Compound; Space group; Case; Functional; Remark; Result; expt.
rhombohedral GeSnTe2; R-3m, rhombohedral; +1% [11-20] uniaxial strain; DFT-PBEsol; -; "strain energy 0.568 meV per atom; uniaxial stress (+ tensile, − compressive) 0.691 GPa"; -
trigonal AlBN2; P3m1, trigonal; at a pressure of 8 GPa; AM05; -; hole conductivity effective mass (directional harmonic mean) 0.876 m₀; -
rhombohedral Al4As7Ga3; R3m, rhombohedral; R3m atomic arrangement with 29% mixed pairs; DFT-PBE; -; cell volume per atom 23.6 Å3/atom; -
tetragonal Cd7Sb; P4/mmm, tetragonal; lattice fixed to that of Cd7Ge; DFT-r2SCAN; doubtful; electronic density of states near the Fermi level (within about 0.2 eV) 0.387 states/eV per atom; -
SnGeSi4N8; Pm; +2.4% uniaxial strain along [100], other dimensions held; PBE+D3; -; electron effective mass 0.44 m₀; -
rhombohedral C2SiTi; R3m, rhombohedral; lattice fixed to that of ZrSiC2; DFT-HSE06; -; calculated lowest direct bandgap 2.097 eV; -
Zr4Co7Ge6; Im-3m; +1% uniaxial strain along [110]; DFT-PBE; -; cell volume per atom 14.5 Å3/atom; -
TaNbAsP; Imm2; -1.6% biaxial strain in the (100) plane; PW91; doubtful: the k-mesh, or the interpolation on it, may be too coarse; electronic density of states near the Fermi level (within about 0.2 eV) 0.142 states/eV per atom; -
tetragonal titanium(IV) oxide (TiO2); I41/amd, tetragonal; lattice fixed to that of HfO2; GLLB-SC; -; electron effective mass 1.11 m₀; unstrained TiO2 (anatase, I41/amd): electron mass = 1 m_e (single crystal)
HfTi2Mo3N6; P3m1; -; PET-OMAD-S (machine-learned potential); -; cell volume per atom 10.0 Å3/atom; -
trigonal GaGeHSr; P3m1, trigonal; under biaxial strain of -2% in the (10-10) plane; DFT-PBE; without LO-TO splitting; highest phonon wavenumber at q = 0 (without LO–TO splitting) 1120 1/cm; -
15R-SiC; R3m; -; PBE+D3; -; hole conductivity effective mass (directional harmonic mean) 0.618 m₀; SiC (4H, P63mc): hole mass = 1 m_e (density-of-states)
hexagonal IMg2Sb; P-6m2, hexagonal; at a pressure of 0.5 GPa; DFT-PBEsol; -; cell volume per atom 27.7 Å3/atom; -
ZrO2; P42/nmc; -; GW (G0W0@LDA); -; calculated E_g 5.71 eV; band gap = 5.8 eV (tetragonal)
monoclinic HfMo2Te8W; Pm, monoclinic; -; PBE+D3(BJ); -; formation enthalpy -0.29 eV/atom; -
hexagonal LiNbS2; P-6m2, hexagonal; under biaxial strain of -0.5% in the (0001) plane; LAK; -; electronic density of states near the Fermi level (within about 0.4 eV) 0.308 states/eV per atom; -
NbWTe4; P-6m2; -; rVV10; -; "electronic density of states near the Fermi level (within about 0.2 eV) 0.581 states/eV per atom; modulus of rigidity (Hill average) 23.40 GPa; VRH-averaged elastic modulus E 58.54 GPa; elastic stiffness constant C11 102.9 GPa; elastic stiffness constant C12 31.35 GPa; elastic stiffness constant C13 16.70 GPa"; -
Cd2SnZnO4; Pm; -1.2% biaxial strain in the (001) plane; MACE-MPA-0+D3(BJ) (machine-learned potential); -; "strain energy 1.508 meV per atom; direction-averaged in-plane stress σ_ip (positive for tension) -1.328 GPa"; -
orthorhombic CoW5; Cmmm, orthorhombic; at a pressure of 7.5 GPa; DFT-PBEsol; -; cell volume per atom 14.6 Å3/atom; -
tetragonal FeRu; P4/mmm, tetragonal; -0.5% [100] uniaxial strain; PW91+SOC; doubtful; calculated E_g 0.00 eV; -
Pb5S2Se2Te; I-4m2; -; DFT-r2SCAN; -; "ρ_calc 6.573 g/cm^3; mean nearest-neighbour distance 2.918 Å; lattice parameter along the a axis 5.370 Å; c-axis lattice parameter 24.28 Å; average distance from the Pb site to its 4 nearest neighbors 2.955 Å"; -
MgZnO2; R3m; -; LAK; -; cell volume per atom 12.1 Å3/atom; -
2H-chromium diselenide; -; under biaxial strain of +1% in the (0001) plane; DFT (LDA); -; calculated lowest direct bandgap 0.691 eV; CrSe2 (1H (trigonal prismatic) monolayer, P63/mmc): band gap = 0.75 eV (monolayer, film, nanostructure, scanning tunneling spectroscopy)
monoclinic CoNiRu2; Cm, monoclinic; -; optB88-vdW; -; formation enthalpy 0.13 eV/atom; -